PBE+D3(BJ) gives a 2D form of GaScO3 (#156) (1 layer) a cleavage energy of 0.70 J/m2.
PBEsol gives a (110) film of BaS (about 11 Å thick, with Ca for the outermost Ba) a mean distance to the nearest neighbour of 2.938 Å, a height between the outermost atoms of 8.564 Å and a distance from a replaced site to the nearest atom of the rest of the film of 2.773 Å.
LDA predicts that MnFeCo6Si8 (#146) (remark: doubtful: it includes the strain energy of another functional's geometry) has a formation energy of -0.72 eV/atom.
HSE06 predicts that hexagonal La2O3 has a calculated band gap of 5.37 eV. Experiment gives it a band gap of 6.0 eV (approximate).
PBE gives BaSc2B2O7 (#155) a volume of 18.1 Å³/atom.
WC gives a sheet of alpha-GeSe (Pnma) (1 layer) an electron affinity of 3.54 eV. Experiment gives GeSe (Pnma) an electron affinity of 4.27 eV (ionisation energy less the band gap).
PET-MAD-S 1.6 (machine-learned potential) gives a neutral Pt vacancy (VPt) in L12 Pt3Zn (#221) (32-atom cell, Pt-rich) a formation energy of 1.52 eV.
r²SCAN predicts that Ge substituting for Si (next to 1 Mo, 3 Nb, 9 Si and 1 Ti) in TiNb2MoSi8 (C222) (1 in 16) has a density of states within about 0.4 eV of the Fermi level of 0.344 states/eV per atom.
HSEsol gives ScSi2TaO8 (#119) a calculated widest gap near the Fermi level of 5.122 eV and a calculated gap between filled and empty levels of 5.122 eV.
SevenNet-0 (machine-learned potential) gives Zr2FeB2 (#127) a formation energy of -0.54 eV/atom.
PBE predicts that a neutral interstitial O atom (O_{i}) in Mo2GaC MAX phase (#194) (32-atom cell, from the pure elements) (remark: doubtful: it includes the strain energy of another functional's geometry) has a formation energy of -0.11 eV.
r²SCAN predicts that Zn3Al5 (#10) (remark: doubtful: the k-mesh, or the interpolation on it, may be too coarse) has a density of states within about 0.4 eV of the Fermi level of 0.295 states/eV per atom.
PBEsol gives LiScSe2 (#160) a lattice constant a of 4.244 Å, a lattice constant c of 19.85 Å, a density of 3.375 g/cm³, a mean distance to the nearest neighbour of 2.494 Å and a mean distance from Se to its 4 nearest neighbours of 2.566 Å.
PBE predicts that LuScTaNbO8 (P2) (remark: doubtful: it includes the strain energy of another functional's geometry) has a formation energy of -3.13 eV/atom.
LDA predicts that spinel Ni2GeO4 (remark: doubtful) has a volume of 9.5 Å³/atom.
MACE-MPA-0 (machine-learned potential) predicts that Sr3ZrHf2O9 (Cmmm) has a formation energy of -3.46 eV/atom.